Computed values

Task: estimate the DFT (PBEsol) result for LiRhIn2 in Fm-3m (remark: without LO-TO splitting).
Answer: top zone-centre optical mode 341 cm⁻¹

Task: estimate the HSE06 hybrid DFT result for Cs2TiF4Cl2 in C2/m (remark: without LO-TO splitting).
Answer: top zone-centre optical mode 597 cm⁻¹

Task: estimate the DFT (PBEsol) result for TiSi2C3 in P3m1 (pressure: 10 GPa) (remark: without LO-TO splitting).
Answer: top zone-centre optical mode 868 cm⁻¹

Task: estimate the HSE06 hybrid DFT result for Ba3MgO in Pm-3m (-1% isotropic strain within the (001) plane) (remark: without LO-TO splitting).
Answer: top zone-centre optical mode 142 cm⁻¹

Q: What does r2SCAN meta-GGA give for ilmenite sodium niobate (+2% equibiaxial strain in (0001), other strain components zero) (remark: without LO-TO splitting)?
A: The top zone-centre optical mode is 775 cm⁻¹.

Q: What does r²SCAN+rVV10 give for SrCa2SiCl2 in Immm (on the lattice of SrPb2SiCl2) (remark: without LO-TO splitting)?
A: The top zone-centre optical mode is 294 cm⁻¹.

Task: estimate the r2SCAN meta-GGA result for defect chalcopyrite CdIn2Te4 in I-4 (remark: without LO-TO splitting).
Answer: top zone-centre optical mode 172 cm⁻¹
Experimentally, CdIn2Te4 (I-42m) has a highest zone-centre phonon of 169 cm⁻¹ (infrared reflectivity).

Task: estimate the DFT (PBEsol) result for Ni3AgN in Pm-3m (remark: without LO-TO splitting).
Answer: top zone-centre optical mode 503 cm⁻¹

Task: estimate the DFT-LDA result for Sc2YN3 in P-3m1 (remark: without LO-TO splitting).
Answer: top zone-centre optical mode 628 cm⁻¹

Q: What does SevenNet-l3i5+D3(BJ) (machine-learned potential) give for NaAgTiF6 in P312 (remark: without LO-TO splitting)?
A: The top zone-centre optical mode is 555 cm⁻¹.

Task: estimate the HSE06 hybrid DFT result for corundum-type indium sulfide (+4.5% [0001]/[1-100] shear strain) (remark: without LO-TO splitting).
Answer: top zone-centre optical mode 355 cm⁻¹
Experiment gives unstrained In2S3 (tetragonal defect spinel, I41/amd) a highest zone-centre phonon of 367 cm⁻¹ (Raman scattering).

Task: estimate the PET-OMAD-S (machine-learned potential) result for Pb2CdSnTe4 in P4mm (-2.4% equibiaxial strain in (110), other strain components zero) (remark: without LO-TO splitting).
Answer: top zone-centre optical mode 132 cm⁻¹

Task: estimate the r2SCAN meta-GGA result for AgP2 in P21/c (+1% biaxial strain in the (100) plane) (remark: without LO-TO splitting).
Answer: top zone-centre optical mode 468 cm⁻¹

Task: estimate the DFT (PBEsol) result for TiNbRh4Al2 in Pmm2 (remark: without LO-TO splitting).
Answer: top zone-centre optical mode 362 cm⁻¹

Q: What does r2SCAN meta-GGA give for Ag2CdGeTe4 in I-42m (remark: without LO-TO splitting)?
A: The top zone-centre optical mode is 220 cm⁻¹.

Task: estimate the DFT (PBEsol) result for Mg2TiNbO6 in R3 (remark: without LO-TO splitting).
Answer: top zone-centre optical mode 650 cm⁻¹